TM gives CuSiSO₂ in Pmc2₁ a total magnetic moment per atom of 0.08 μB/atom.

PET-MAD-S 1.6 (machine-learned potential) gives RbAgZnSe₂ in Cmme a bulk modulus of 21 GPa.

r2SCAN predicts that B5P3Sb2 in R3m (+3% biaxial strain in the (0001) plane) has a computed E_g (direct) of 0.920 eV.

PBEsol predicts that alpha-NiS in P63/mmc has a V/N of 12.7 Å³ per atom. Experiment gives NiS (P63/mmc) a volume of 13.71 Å³/atom (300 K, diffraction).

HSE06 predicts that ordered Sn₀.₅Ge₀.₂Si₀.₃ in R3m has a V/N of 27.9 Å³ per atom.

PET-MAD-S 1.6 (machine-learned potential) gives In4NP2As in R3m (at 8 GPa) a frequency of the lowest Γ-point optical mode (negative values denote imaginary frequencies) of 27.97 cm⁻¹.

vdW-DF-cx gives ordered Zr₀.₅Ti₀.₅WSi in P4mm an electronic density of states near the Fermi level (within about 0.2 eV) of 0.640 states/eV per atom.

r2SCAN gives ordered K₀.₂₅Rb₀.₇₅ClF in Amm2 a CBM effective mass of 1.78 m_0.

WC predicts that NbO in P4/nmm has an electronic density of states near the Fermi level (within about 0.2 eV) of 0.731 states/eV per atom and an avg. Fermi velocity v_F of 3.349 10⁵ m/s.

optB86b-vdW gives InSb3SeTe5 in Pm a computed band gap E_g of 0.00 eV.

r2SCAN+rVV10 predicts that WO₂Cl₂ in Pmc2₁ (biaxial ε_∥ = -3%, (100) plane) (remark: doubtful) has a strain energy of 25.06 meV per atom and an avg. in-plane stress (+ = tension) of -6.490 GPa.

PBEsol predicts that MoRu₂Si in P4/mmm has a frequency of the lowest Γ-point optical mode (negative values denote imaginary frequencies) of 141.8 cm⁻¹.

PBEsol gives AgCuIn₂Te₄ in I4̄ (at 2 GPa) a V/N of 30.1 Å³ per atom.

r2SCAN predicts that CuNiSn₄ in R3̄m has an electronic density of states near the Fermi level (within about 0.2 eV) of 0.332 states/eV per atom.

HSE06 gives TiSiO₄ in I4̄ a heat of formation of -3.09 eV/atom.

r2SCAN gives ordered Sc₀.₂₅In₀.₅Ga₀.₂₅N in C2/m (biaxial ε_∥ = +3%, (010) plane) (remark: doubtful) an average electronic part of the relative permittivity of 9.104 and a polarization-averaged long-wavelength refractive index of 3.017.

HSE06 predicts that AlTlSb₂ in I4̄2d has a computed E_g (direct) of 0.351 eV, a reciprocal of the direction-averaged inverse hole effective mass of 0.071 m_0, a G_VRH of 25.73 GPa, an E_Hill of 64.97 GPa, a C11 of 68.77 GPa and a C12 of 33.46 GPa.

LDA predicts that ordered ZrPtSTe₁.₅Se₁.₅ in Cm has a computed band gap E_g of 0.00 eV.

r2SCAN gives Cd3HgSb4As4 in R3m (+4.5% biaxial strain in the (0001) plane) (remark: doubtful) a strain energy of 23.74 meV per atom.

PBEsol+D3(BJ) predicts that CdZn3SeTe3 in Amm2 (remark: without LO-TO splitting) has a highest phonon wavenumber at q = 0 (without LO–TO splitting) of 210 cm⁻¹.

LDA predicts that beta-PbO in Pbcm (+1% biaxial strain in the (100) plane, other dimensions held) (remark: without LO-TO splitting) has a highest phonon wavenumber at q = 0 (without LO–TO splitting) of 427 cm⁻¹.

PBEsol gives Zn2Sb2O7 in C2/m an average electronic part of the relative permittivity of 4.045 and a polarization-averaged long-wavelength refractive index of 2.011.

r2SCAN+SOC predicts that Ca2Cu3Ga in Cm (remark: doubtful: it includes the strain energy of another functional's geometry) has a heat of formation of -0.22 eV/atom.

r2SCAN predicts that Rb2AuCuSe2 in C2/m (+2% uniaxial strain along [001], other dimensions held) has a strain energy of 1.804 meV per atom and a uniaxial stress (tension positive) of 0.808 GPa.

PBEsol gives LaTiBN in P4/nmm (on the lattice of LaRuBN) an electronic density of states near the Fermi level (within about 0.2 eV) of 0.960 states/eV per atom.

PBEsol gives ZnAlAsS in R3m (biaxial ε_∥ = +2%, (101̄0) plane) (remark: doubtful) an average electronic part of the relative permittivity of 7.843 and a polarization-averaged long-wavelength refractive index of 2.801.

PBEsol gives MgCa2S3 in Immm a bulk modulus of 66 GPa.

HSE06 predicts that GaAl₂BAs₄ in R3m has a heat of formation of -0.29 eV/atom.

SCAN+rVV10 predicts that ordered BaS₀.₇₅Se₀.₂₅ in Pm3̄m (at the lattice parameters of Sr₄S₃Se) has a computed band gap E_g of 1.99 eV.

PET-OMat-S+D3(BJ) (machine-learned potential) gives N₂S₃O₂ in C2/c (at 2 GPa) a V/N of 14.7 Å³ per atom.

LDA gives NaCaAs in F-43m a V/N of 26.0 Å³ per atom.

PBEsol predicts that Ba₄SiP in P4/mmm has a V/N of 37.9 Å³ per atom.